DFT results

Within PBE+D3(BJ), ZrS2 (P-3m1) is found to have an average volume per atom of 21.8 Å^3/atom. Within r²SCAN, Fe3PtNi8 (Pmmm) is found to have an average volume per atom of 11.3 Å^3/atom. alpha-GeTe (+1.6% isotropic strain within the (11-20) plane) was studied in GGA-PBEsol, where its average volume per atom equals 26.9 Å^3/atom. In experiments on unstrained GeTe (Fm-3m), the volume is 27.16 Å³/atom (diffraction). Within GGA-PBEsol, monoclinic ordered Ge0.75Sn0.25O2 (#12) is found to have an average volume per atom of 10.1 Å^3/atom. orthorhombic Ca3Co2Ge3 (#63) was studied in GGA-PBE, where its average volume per atom equals 20.0 Å^3/atom. monoclinic Hf2TiMoSi4 (#6) was studied in r²SCAN, where its average volume per atom equals 15.6 Å^3/atom. Within PBE+U, tetragonal Sr5Co2RuO10 (#139) is found to have an average volume per atom of 14.0 Å^3/atom. fluorite-type NiSi2 (+1.5% isotropic strain within the (001) plane) was studied in LDA, where its average volume per atom equals 12.8 Å^3/atom. Experimentally, unstrained NiSi2 (Fm-3m) has a volume of 13.17 Å³/atom (diffraction).